Computed values

AgAlGeSe4 (I-4) by DFT-PBEsol (remark: without LO-TO splitting) => top zone-centre optical mode 355 cm⁻¹
delafossite CuGaO2 (R-3m), +0.5% biaxial strain in the (10-10) plane by evGW0@PBEsol => calculated Eg 2.29 eV; vs experimental value: unstrained CuGaO2 (R-3m): band gap = 2.55 eV (powder, optical absorption)
cubic Mg-Pt-Pd-Sn compound MgPtPdSn (#216) by HSEsol => N(E) within ~0.2 eV of EF 0.280 states/eV per atom, average band velocity magnitude at EF 11.95 10⁵ m/s, GH 42.51 GPa, VRH-averaged elastic modulus E 116.4 GPa, elastic constant C11 171.8 GPa, elastic constant C12 136.8 GPa
monoclinic Ba-Ca-Ni compound BaCaNi (#11) by DFT (r2SCAN) => unit-cell edge length a 6.169 angstrom, lattice constant b 4.180 angstrom, c-axis length 8.405 angstrom, calculated density 3.679 g/cm3, mean NN distance 2.806 angstrom, angle between the a and c axes of the conventional cell 100.4 degrees
InGa2Al2Sb5 (Imm2) by PET-OMAD-S (machine-learned potential) => atomic volume 29.9 Å³ per atom
orthorhombic lanthanum copper silicide LaCu2Si2 (#69) by PET-OMAD-S (machine-learned potential) => atomic volume 16.5 Å³ per atom
tetragonal Al2BAs3 (#119), keeping the Al2BP3 lattice by DFT (LDA) => min. optical phonon freq. at Γ (imag. as negative) 48.34 cm⁻¹
A15 Mo3Si by DFT (r2SCAN) => N(E) within ~0.4 eV of EF 0.437 states/eV per atom